Computed values

[WC] wurtzite ZnO [P63mc], +1.6% biaxial strain in the (10-10) plane: computed direct band gap = 0.616 eV [experiment: unstrained ZnO (hexagonal, P63mc): band gap = 3.3 eV]
[HSE06+D3] hydrogen (H) [#205], at 4 GPa: computed direct band gap = 11.30 eV [experiment: H2 (solid, P63/mmc): optical gap = 10.9 eV (electronic excitation threshold at zero pressure)]
[DD-RSH-CAM] ordered K0.75Rb0.25I [#65]: computed direct band gap = 6.573 eV
[HSE06] Ba2CdF6 [P-3m1], on the lattice of Ba2MgF6: computed direct band gap = 7.612 eV
[rev-vdW-DF2] Li5PS [#123], ε_[001] = -0.8%, uniaxial: computed direct band gap = 2.087 eV
[DD-r2SCANH] ScInAl2N4 [P-4m2]: computed direct band gap = 3.638 eV
[r2SCANh] AuScS2 [#156]: computed direct band gap = 2.224 eV
[WC] ordered Mg0.5Zn0.5O [#59], +0.75% (100) biaxial strain: computed direct band gap = 2.791 eV [experiment: Mg0.5Zn0.5O (alloy, P63mc): band gap = 4.5 eV (film)]
[DD-RSH-CAM] calcium wolframate (CaWO4) [#13], +0.8% (100) biaxial strain: computed direct band gap = 6.651 eV
[DD-RSH-CAM] KAgF6 [R-3m], at 6 GPa: computed direct band gap = 5.793 eV
[r2SCAN0] Al5As3Sb2 [Imm2], +2% biaxial strain in the (001) plane: computed direct band gap = 2.298 eV
[B3LYP] Si3GeSn2 [I-4m2], +1% biaxial strain in the (001) plane: computed direct band gap = 1.065 eV
[HSE06] Ga3AlP2As2 [Pmm2], at 1.5 GPa: computed direct band gap = 2.069 eV
[HISS] Ga7P3As4 [#160]: computed direct band gap = 2.045 eV
[DD-r2SCANH] Al2InN3 [#119], ε_[110] = -3%, uniaxial: computed direct band gap = 3.392 eV
[TASK] rock-salt CdS [Fm-3m]: computed direct band gap = 3.354 eV [experiment: CdS (wurtzite, P63mc): band gap = 2.45 eV]